LDA gives ZnAl2Se4 [I-4] (-3% uniaxial strain along [001]) (remark: without LO-TO splitting) a highest-frequency Γ mode without LO–TO splitting of 378 cm-1.
PBE predicts that LaYLu$_{2}$O$_{6}$ [Pm, monoclinic] has an average electron effective mass of 0.57 mₑ.
MACE-MPA-0 (machine-learned potential) gives MnCo$_{3}$ [Pm$\bar{3}$m, cubic] (keeping the TiCo$_{3}$ lattice) a min. optical phonon freq. at Γ (imag. as negative) of 140.7 cm-1.
PBEsol gives α′-CoFe (+3% [111] uniaxial strain) a length of lattice vector a of 2.815 angstrom, a density ρ of 8.555 g/cm³, an average distance from each atom to its closest neighbor of 2.417 angstrom, a shortest Fe–X distance (X in the first shell) of 2.417 angstrom, a d$_{max}$ from Fe to its first coordination shell of 2.497 angstrom and a mean transverse strain ε$_{trans}$ of -0.688 %. In the lab, unstrained CoFe (wairauite, Pm-3m) shows a = 2.86 Å and a density of 8.2 g/cm³.
PBE predicts that LiAu3 [Pm-3m] has a V/N of 16.9 Å³ per atom. In the lab, it shows a volume of 15.68 Å³/atom (diffraction).
LAK predicts that Cr6C5 [C2/m] (remark: doubtful: it includes the strain energy of another functional's geometry) has a formation energy of 0.35 eV per atom.
LDA predicts that AgInCuSn [Pm, monoclinic] has an electronic density of states near the Fermi level (within about 0.2 eV) of 0.332 states/eV per atom.
PET-MAD-S 1.6 (machine-learned potential) predicts that ordered Rb$_{0.5}$Na$_{0.5}$MgF$_{3}$ [P4/mmm, tetragonal] has a G$_{H}$ of 46.51 GPa, an aggregate Young's modulus Y (VRH) of 116.6 GPa, an elastic stiffness constant C$_{11}$ of 148.4 GPa, an elastic stiffness constant C$_{12}$ of 48.88 GPa, an elastic stiffness constant C$_{13}$ of 41.29 GPa and an elastic stiffness constant C$_{33}$ of 149.0 GPa.
PBEsol gives CdHgZnS$_{3}$ [P3m1, trigonal] an elastic stiffness constant C$_{13}$ of 46.87 GPa, an elastic stiffness constant C$_{33}$ of 112.5 GPa, an elastic stiffness constant C$_{44}$ of 17.64 GPa, a Poisson's ratio (Voigt–Reuss–Hill average) of 0.361, an aggregate compressional wave velocity V$_{P}$ of 4.005 km s⁻¹ and an aggregate shear-wave velocity V$_{S}$ of 1.869 km s⁻¹.
PET-OMat-S+D3(BJ) (machine-learned potential) predicts that Cu$_{2}$HgSiTe$_{4}$ [Aem2, orthorhombic] has a formation energy of -0.02 eV per atom.
GLLB-SC predicts that ordered Mg$_{0.5}$Zn$_{0.5}$O [P3m1, trigonal] (biaxially strained by -3.6% in the (0001) plane, cell otherwise fixed) has a calculated lowest direct band-gap energy E$_{dir}$ of 3.274 eV. Experimentally, Mg0.5Zn0.5O (alloy, P63mc) has a band gap of 4.5 eV (film).
r2SCAN predicts that NbW2Mo [P2/m] (+2% biaxial strain in the (001) plane, other dimensions held) has an average distance from each atom to its closest neighbor of 2.761 angstrom, a shortest Mo–X distance (X in the first shell) of 2.763 angstrom and a d$_{max}$ from Mo to its first coordination shell of 2.819 angstrom.